Calculated properties

Task: estimate the DFT-r2SCAN result for PbMnAg2Te4 (I-42m) (lattice parameters set to Ag2HgPbTe4 values).
Answer: magnetic moment 0.52 μB/atom

Task: estimate the DFT-PBEsol result for Co3N (P6322) (-0.75% uniaxial strain along [0001]).
Answer: magnetic moment 0.62 μB/atom

Q: What does DFT (LDA) give for Ti2Ge2O7 (C2/m) (on the lattice of Ti2Si2O7)?
A: The magnetic moment is 0.18 μB/atom.

Task: estimate the DFT (LDA) result for FeIr3 (I4/mmm).
Answer: magnetic moment 0.57 μB/atom

Task: estimate the PBEsol+SOC result for Zn4FeMn (P4/mmm).
Answer: magnetic moment 0.89 μB/atom

As measured, FeMnB2 (alloy, Pnma) has a saturation moment per atom of 0.6816 μB (magnetometry).
Task: estimate the SCAN result for FeMnB2 (Amm2).
Answer: magnetic moment 1.10 μB/atom

Experiment gives AlNi3 (Pm-3m) a saturation moment per atom of 0.0563 μB (magnetization measurement).
Task: estimate the DFT-r2SCAN result for L12 AlNi3.
Answer: magnetic moment 0.23 μB/atom

Q: What does optB88-vdW give for CuNiIr (P3m1) (lattice parameters set to CoNiCu values)?
A: The magnetic moment is 0.18 μB/atom.

Task: estimate the optB86b-vdW+SOC result for Pd5Co (Cmmm).
Answer: magnetic moment 0.60 μB/atom

Task: estimate the HISS result for paramontroseite VO2 (under biaxial strain of -2% in the (001) plane).
Answer: magnetic moment 0.33 μB/atom

Q: What does LDA+U give for DyHBr2 (P63/mmc)?
A: The magnetic moment is 1.25 μB/atom.

Task: estimate the DFT-PBEsol result for AlZnMgEu (F-43m) (P = 1.5 GPa).
Answer: magnetic moment 1.72 μB/atom